Computed values

Crystal; System; Method; Remark; Result; experiment
CdI2-type TiCl2; -; r2SCAN meta-GGA; it relaxed far from the starting structure; spin magnetic moment μ_S on the titanium atom 1.48 μ_B; -
orthorhombic Ta3N5; with r2SCAN cell and atomic positions; HSE06 hybrid DFT; -; theoretical bandgap energy 2.26 eV; -
TiN; -; HSEsol; the same as without the splitting, since it is a metal in HSEsol; highest zone-centre mode frequency (LO/TO splitting included) 568 cm-1; -
neighborite (NaMgF3); -; MS2; -; formation enthalpy -3.23 eV atom⁻¹; formation enthalpy = -1716 kJ/mol (298 K)